Calculated properties

CuNa2RbS2 (space group I4/mmm) by r²SCAN → volume 27.0 Å³ per atom
BaSrCa2P2O (space group I4mm), +1% uniaxial strain along [001] by LDA → volume 23.4 Å³ per atom
TaBiCa2O6 (space group R-3) by PBEsol → static dielectric constant 73.1
NbRb3O4 (space group I4/mmm) by MACE-MPA-0 (machine-learned potential) → bulk modulus 67 GPa
Ni3Nb (space group Pm-3m) by MS2 → density of states within about 0.2 eV of the Fermi level 1.407 states/eV per atom, mean Fermi velocity 1.699 10⁵ m/s, spin polarisation near the Fermi level 65.84 %, largest spin moment on one atom 0.421 μB
TeSe7O18 (space group R3) by PBE0 → computed band gap 3.67 eV
CuRu2W (space group Ama2) by MACE-MPA-0 (machine-learned potential) → formation energy 0.11 eV per atom
AgNb2 (space group P4/nmm) by HSEsol → density of states within about 0.4 eV of the Fermi level 0.588 states/eV per atom
ordered BaSe0.5S0.25Te0.25 (space group Pmmm) by HSE06 → volume 37.4 Å³ per atom
CoFeCrGe (space group F-43m) by PBEsol (remark: doubtful) → magnetic moment 0.64 μB per atom; vs experiment: saturation moment per atom 0.75 μB (polycrystal, 5 K, M(H) in a PPMS)
V2Ta3 (space group R-3m), on the lattice of V2Mo3 by GAM → density of states within about 0.2 eV of the Fermi level 1.391 states/eV per atom
TaN (space group P-62m), at 6 GPa by HSE06 → volume 11.1 Å³ per atom; vs experiment: TaN (P-62m) at ambient pressure: volume 11.34 Å³/atom (diffraction)
ZrGeS2Se2 (space group P-3m1) by TASK → hole mass (harmonic mean over directions) 0.526 m_e
LaLiTe2 (space group R-3m) by r²SCAN+D4 → volume 31.7 Å³ per atom
B2NP (space group P-4m2) by r²SCAN → volume 8.6 Å³ per atom
2H-TaS2, uniaxial strain ∥ [1-100]: +3%, transverse dimensions constant by r²SCAN+D3(BJ) → density of states within about 0.2 eV of the Fermi level 0.795 states/eV per atom, energy relative to the unstrained cell 10.94 meV/atom, uniaxial stress, positive in tension 6.001 GPa